Calculated properties

Q: What does GFN1-xTB (tight binding) give for SiBi$_4$Te$_7$ (space group P$\bar{3}$m1, #164) (biaxially strained by +0.75% in the (0001) plane)?
A: The volume is 28.6 Å³ per atom.

Q: What does SevenNet-l3i5 (machine-learned potential) give for Co$_2$PtCu$_4$ (space group Imm2, #44)?
A: The volume is 12.2 Å³ per atom.

Task: estimate the rev-vdW-DF2 result for CuClI (space group P21/m).
Answer: volume 24.2 Å³ per atom

Q: What does optB88-vdW give for Ba$_2$ZnAl (space group Imm2, #44) (biaxially strained by -2.25% in the (100) plane)?
A: The volume is 32.3 Å³ per atom.

Q: What does r2SCAN meta-GGA give for NiWSe$_4$ (space group P2/c, #13)?
A: The volume is 19.2 Å³ per atom.

Q: What does DFT (PBEsol) give for Mg2SnSiN4 (space group I-4)?
A: The volume is 12.2 Å³ per atom.

Task: estimate the DFT-LDA result for Co2PtMn (space group Pmmm) (remark: not the ground state; doubtful: the cells may be in different spin or electronic states, so their differences needn't come from the stated change).
Answer: volume 11.1 Å³ per atom

Task: estimate the DFT-LDA result for AgBC4N4 (space group P-43m) (-1.6% biaxial strain in the (001) plane).
Answer: volume 17.9 Å³ per atom

Task: estimate the SG4 result for V$_2$Cu (space group Fmmm, #69) (biaxially strained by +1.6% in the (001) plane).
Answer: volume 12.7 Å³ per atom

Task: estimate the HSE06 hybrid DFT result for Sc4RuNi (space group I422) (at 4 GPa).
Answer: volume 18.7 Å³ per atom

Task: estimate the r²SCAN+D3(BJ) result for NbSn$_2$Se$_6$ (space group C2/m, #12) (P = 1.5 GPa).
Answer: volume 24.3 Å³ per atom

Task: estimate the DFT (PBEsol) result for RuCo$_5$ (space group Cmmm, #65).
Answer: volume 10.8 Å³ per atom

Task: estimate the DFT (PBEsol) result for μ-Nb6Co7 (space group R-3m) (at 5 GPa).
Answer: volume 12.9 Å³ per atom

Task: estimate the EAM (force field) result for Ta$_2$W$_3$Mo$_2$ (space group R$\bar{3}$m, #166).
Answer: volume 16.4 Å³ per atom

Q: What does DFT (PBEsol) give for Pd$_3$NiZn$_2$ (space group P4/mmm, #123)?
A: The volume is 13.3 Å³ per atom.

Q: What does rev-vdW-DF2 give for Al2SeSCl2 (space group Pm) (-1.2% uniaxial strain along [010])?
A: The volume is 24.5 Å³ per atom.

Task: estimate the SevenNet-l3i5 (machine-learned potential) result for Sr2Ni2As2N (space group C2/m).
Answer: volume 19.9 Å³ per atom

Q: What does HSE06 hybrid DFT give for ZnInAsSe (space group R3m) (+4.5% biaxial strain in the (0001) plane)?
A: The volume is 27.7 Å³ per atom.

Q: What does SevenNet-0 (machine-learned potential) give for NaLi$_5$S$_6$ (space group R32, #155)?
A: The volume is 17.5 Å³ per atom.

Q: What does r2SCAN meta-GGA give for AgNi$_3$Sn$_3$ (space group Cm, #8)?
A: The volume is 17.3 Å³ per atom.

Task: estimate the PET-OMAD-S (machine-learned potential) result for YZr$_2$N$_3$ (space group I4/mmm, #139).
Answer: volume 12.5 Å³ per atom

Task: estimate the r2SCAN meta-GGA result for InGa$_3$PSb$_3$ (space group Amm2, #38) (biaxially strained by +1.5% in the (100) plane).
Answer: volume 28.6 Å³ per atom

Task: estimate the r2SCAN meta-GGA result for Ge$_2$STe (space group R3m, #160) (remark: doubtful: it relaxed to a cell whose proportions differ from the given one's by over 8%).
Answer: volume 24.4 Å³ per atom

Task: estimate the DFT (PBEsol) result for Al$_3$GaBP$_5$ (space group Cm, #8).
Answer: volume 18.4 Å³ per atom

Task: estimate the MACE-MPA-0 (machine-learned potential) result for PtI2Br (space group C2/c) (-1% biaxial strain in the (001) plane).
Answer: volume 34.7 Å³ per atom

Task: estimate the DFT (PBEsol) result for PbCdSn$_2$Se$_4$ (space group P2/m, #10).
Answer: volume 25.9 Å³ per atom

Task: estimate the DFT (PBEsol) result for GeZrO$_3$ (space group R3m, #160) (remark: doubtful: two programs disagree under PBEsol).
Answer: volume 14.2 Å³ per atom

Task: estimate the SevenNet-0 (machine-learned potential) result for AuAgF$_6$ (space group P312, #149).
Answer: volume 15.0 Å³ per atom

Experimentally, unstrained Ti3O5 (C2/c) has a volume of 10.68 Å³/atom (300 K, diffraction).
Task: estimate the GFN1-xTB (tight binding) result for γ-Ti3O5 (space group C2/c) (-1.2% uniaxial strain along [100]).
Answer: volume 9.4 Å³ per atom

As measured, C2H6Cd (P21/c) at ambient pressure has a volume of 11.16 Å³/atom (150 K, diffraction).
Q: What does PET-OMAD-S+D3(BJ) (machine-learned potential) give for C$_2$H$_6$Cd (space group P2$_1$/c, #14) (P = 2 GPa)?
A: The volume is 8.3 Å³ per atom.

Q: What does MACE-MPA-0 (machine-learned potential) give for Ta$_2$WCo$_9$ (space group R3m, #160) (biaxially strained by +1% in the (10$\bar{1}$0) plane)?
A: The volume is 12.1 Å³ per atom.

Q: What does SevenNet-0 (machine-learned potential) give for Ta4Hf5 (space group P-3m1)?
A: The volume is 20.2 Å³ per atom.